Calculated properties

r2SCAN0 run on H2CdO2 (space group P-3m1), -1.6% biaxial strain in the (0001) plane finished: calculated smallest direct gap = 4.824 eV
WC run on Na2Te (sodium telluride) (space group Fm-3m), under uniaxial strain of +0.8% in the [110] direction finished: calculated smallest direct gap = 2.005 eV
HSE06 run on MgGeN2 (magnesium germanium nitride) (space group P3m1), (0001) biaxial strain, ε_∥ = +3%, ε_⊥ = 0 finished: calculated smallest direct gap = 1.004 eV [experiment: MgGeN2 (Pna21): band gap = 4.28 eV (film, optical transmittance)]
HSE06@PBE run on InBN2 (space group P-4m2), biaxial ε_∥ = +0.5%, (110) plane finished: calculated smallest direct gap = 1.928 eV
PBE0@PBE run on GaSrGeH (space group P3m1), biaxial ε_∥ = +1%, (0001) plane (remark: doubtful: the step to a band edge, which was taken from another method's bands, may not hold here) finished: calculated smallest direct gap = 1.548 eV
HSE06@PBE run on Al2GaSb3 (space group I-4m2) finished: calculated smallest direct gap = 1.312 eV
PBEsol run on MgSnN2 (magnesium tin nitride) (space group R-3m) finished: calculated smallest direct gap = 2.105 eV [experiment: MgSnN2 (alloy, Fm-3m): band gap = 2.3 eV]
GW (G₀W₀@PBE) run on AlBN2 (space group R3m) finished: calculated smallest direct gap = 5.515 eV
PBE0@PBE run on rutile-type silicon dioxide finished: calculated smallest direct gap = 8.258 eV [experiment: optical gap = 8.75 eV (single crystal, 290 K, optical absorption threshold)]
PBE+D3(BJ) run on wurtzite beryllia (space group P63mc) finished: calculated smallest direct gap = 7.676 eV [experiment: band gap = 10.6 eV]
GW (G₀W₀@PBE) run on LiZnAs (lithium zinc arsenide) (space group F-43m), fixed LiZnP cell finished: calculated smallest direct gap = 2.116 eV [experiment: unstrained LiZnAs (F-43m): band gap = 1.51 eV]
PBEsol run on zincblende gallium(III) arsenide, at p = 6 GPa finished: calculated smallest direct gap = 0.975 eV [experiment: GaAs (cubic, F-43m) at ambient pressure: band gap = 1.4 eV (298 K)]